Cd4ZnS5 (R3m), Bi on the S site; the study of a defect (r2SCAN, against HSE06's band edges); defect's formation energy in mid-gap, under the growth that favours it 1.24 eV
fluorite-type copper dialuminide (Fm-3m); PBEsol; formation energy -0.18 eV/atom; vs observed: CuAl2 (θ, I4/mcm): formation enthalpy -40.2 kJ/mol
ZnHfN2 (P3m1); HSE06; theoretical band gap 3.37 eV
Ga2SbAs (I-42d); r2SCAN+rVV10; elongation of the equilibrium shape 1.02; flatness of the equilibrium shape 1; share of the equilibrium shape on its main form of face 53 %; mean surface energy of the equilibrium shape 0.774 J/m²; formation energy of a 5 nm particle -0.151 eV per atom; sphericity of the equilibrium shape 0.94
L12 LiAl3; r2SCAN; energy of the cheapest swap of two unlike atoms 0.45 eV
rosiaite-type manganese antimonate; r2SCAN; largest atomic moment 4.32 μB; magnetisation 0.00 T; lead of parallel spins over the best other order -7 meV per magnetic atom; vs observed: saturation moment per atom 0.5444 μB (powder, in a saturating field, 2.4 K, pulsed-field magnetisation up to 25 T); MnSb2O6 (P321): ordered moment 4.6 μB (for Mn, at 2.6 K, by neutron diffraction, on a powder)
La3Cu4Ge4 (Immm), (112) face; r2SCAN; surface energy 1.17 J/m2
Sb4Te5Se (Cm); r2SCAN+rVV10; density 6.27 g/cm³; energy above competing phases 13 meV/atom; cohesive energy 2.79 eV/atom
ferroelectric LN (R3c); r2SCAN+rVV10 (on a learned potential's structures, which DFT didn't relax again where its forces were small, with any size correction from that potential's own relaxations); migration barrier for O by vacancies in all three directions 0.84 eV
CdGa6Te10 (C2); HSE06; theoretical least direct gap 1.46 eV
Sm2Pt2O7 (Fd-3m); r2SCAN (remark: 4f moments left out); net magnetic moment 0.00 μB/atom
Zr4RuPd (P4/mmm), (102) surface; r2SCAN; work function 3.87 eV